Computed values

When Br2FeNiP2 (Pm) (-1.2% isotropic strain within the (001) plane) is calculated with LDA, the computed band gap is 0.00 eV.
When Se2Si (C2) (-2% isotropic strain within the (001) plane) is calculated with HSE06@PBE, the computed smallest direct gap is 2.503 eV.
When cubic perovskite F3KNi is calculated with PBE, the bulk modulus is 76 GPa. As measured, it has a bulk modulus of 85 GPa (from the measured elastic constants of Rousseau et al. 1974).
When Ni5CoSi2Ge (Amm2) (on the lattice of Pd5CoSi2Ge) is calculated with PBE, the computed band gap is 0.00 eV.
We ran PBE on alpha-AlAsO4 (uniaxial strain ε = +0.8% along [0001]) and found that its mean transverse strain is -0.206 %.
When silver copper oxide (AgCu3O2) (Cmce) is calculated with CHGNet 0.3.0 (machine-learned potential), the volume is 14.4 Å³ per atom.
When a 2D sheet of Bi2Se2SnTe2 is calculated with HSE06, the computed smallest direct gap is 0.699 eV.
When ordered CdSe0.5Te0.5 (R3m) ((0001) plane strained biaxially by +2%, remaining dimensions unchanged) is calculated with PET-MAD-S 1.6+D3(BJ) (machine-learned potential), the lowest optical phonon at the zone centre (negative if imaginary) is 27.85 cm⁻¹.